We ran DD-RSH-CAM on Ag substituting for Sr (6-fold site) in Sr3SiO5 [P4/ncc] (1 in 12) and found that its calculated widest DOS gap near the Fermi level EF is 3.260 eV, its calculated E_gap (HOMO-LUMO) is 3.223 eV, its total spin moment ms of the cell is 1 Bohr magnetons and its largest local magnetic moment (spin contribution) is 0.440 Bohr magnetons.
We ran HSE on Al3As2GaP2 [P-4m2, no. 115] and found that its calculated widest DOS gap near the Fermi level EF is 2.186 eV and its calculated E_gap (HOMO-LUMO) is 2.186 eV.
When a neutral Ta vacancy in KTaO3 [Cmmm] (40-atom cell) is calculated with GGA-PBEsol, the calculated widest DOS gap near the Fermi level EF is 1.973 eV and the calculated E_gap (HOMO-LUMO) is 1.021 eV. Experiment gives undoped KTaO3 (Pm-3m) a band gap of 3.55 eV (295 K, spectroscopic ellipsometry).
We ran HSE on As substituting for Te (site 1 of 6) in Mg2HgZn3Te6 [P3m1] (1 in 18) and found that its calculated widest DOS gap near the Fermi level EF is 1.567 eV and its calculated E_gap (HOMO-LUMO) is 0.000 eV.